Simulation summary

HSE06 predicts that CsRbCd2Cl6 (space group Pmn21) has a calculated Eg (direct) of 3.35 eV and a calculated band gap with SOC of 3.34 eV.
r²SCAN gives Sr2Pa2O7 (space group Fd-3m) a calculated Eg (direct) of 1.62 eV.
HSE06 predicts that triclinic MnHgCu9RbSb4S13 (space group No. 1) has a calculated Eg (direct) of 2.14 eV and a theoretical density of 4.84 g cm⁻³.
HSE06 gives Ta2O5 (space group P2/m) a calculated Eg (direct) of 4.25 eV. As measured, Ta2O5 (Amm2) has a band gap of 4.0 eV (powder, diffuse reflectance).
HSE06 gives MgPo (space group F-43m) a calculated Eg (direct) of 1.88 eV and a calculated band gap with SOC of 1.07 eV.
HSE06 gives L21 TiFe2Ge a calculated Eg (direct) of 1.79 eV and a calculated band gap with SOC of 1.74 eV.
HSE06 predicts that cubic AlP (space group No. 223) has a calculated Eg (direct) of 2.32 eV and a theoretical density of 1.90 g cm⁻³. Experiment gives AlP (F-43m) a smallest direct gap of 3.6 eV (298 K). Experiment gives AlP (cubic, F-43m) a density of 2.4 g/cm³ (300 K).
HSE06 gives ZnBeGe2N4 (space group Pmn21) a calculated Eg (direct) of 3.85 eV, a theoretical density of 5.63 g cm⁻³ and a ΔE vs. competing phases of 23 meV per atom.